Computed values

orthorhombic ZnSiN₂ (uniaxially strained by +1% along [100]) was studied in DFT (PBE), where its theoretical band gap equals 3.2 eV.

Within DFT (LDA), a sheet of InB2N3 (+3% uniaxial strain in its plane, at right angles to a shortest lattice vector) is found to have a ΔE vs. the undeformed cell of 15.82 meV/atom and a σ_2D (uniaxial, tensile positive) of 4.934 N/m.

MnNi2In (space group Fm-3m) was studied in DFT (LDA), where its magnetic moment per atom equals 1.0 μ_B/atom. In the lab, it shows a saturation moment per atom of 1.085 μB (low-temperature magnetization).

Within GFN1-xTB (tight binding), ordered MoS₀.₂₅Se₁.₇₅ (space group Cm, no. 8) (remark: doubtful: it relaxed to a cell whose proportions differ from the given one's by over 8%) is found to have a V/N of 20 Å3/atom.

Within PET-MAD-S 1.6 (machine-learned potential), WSiC2 (space group P3m1) is found to have a bulk modulus B of 236 GPa.

ZnSnN₂ (space group R3m, no. 160) was studied in PBE+D3(BJ), where its bulk modulus B equals 128 GPa.

Within WC, B2 RuTi (space group Pm3̄m, no. 221) is found to have a DOS within ~0.2 eV of E_F of 0.254 states/eV per atom and an average electron speed at the Fermi level of 7.477 10⁵ m/s.

GeBi₃SbSe₇ (space group P3m1, no. 156) was studied in rev-vdW-DF2, where its density equals 6.923 g/cc, its avg. NN distance r_NN equals 2.875 Å, its lattice constant a equals 4.117 Å, its cell length c equals 22.45 Å and its mean distance between the Se site and its first-shell neighbors equals 2.942 Å.